Formula	Space group	System	Theory	Volume [Å³/atom]	lab value
Ge2SiC2	R3m, #160	-	DFT-LDA	12.7	-
RuTe2	Pa-3	-	DFT (PBEsol)	21.6	volume = 21.75 Å³/atom (diffraction)
Hf3ZrO8	C2/c, #15	-	DFT (PBE)	11.4	-
hexagonal InGaO3	-	uniaxial strain ε = +3% along [0001]	MACE-MPA-0+D3(BJ) (machine-learned potential)	12.0	unstrained InGaO3 (P63/mmc): volume = 11.42 Å³/atom (diffraction)
dinickel germanide	P6_3/mmc, #194	-	MACE-MPA-0 (machine-learned potential)	11.9	-
selenium	P3_121, #152	uniaxial strain ε = +0.5% along [0001]	DFT-LDA	23.6	unstrained Se (P3121): volume = 26.10 Å³/atom (diffraction)
GaB2As3	Imm2	+0.5% biaxial strain in the (001) plane	revPBE	17.5	-
tetragonal platinum(II) sulfide	-	-	PET-OMAD-S (machine-learned potential)	18.3	volume = 18.36 Å³/atom (diffraction)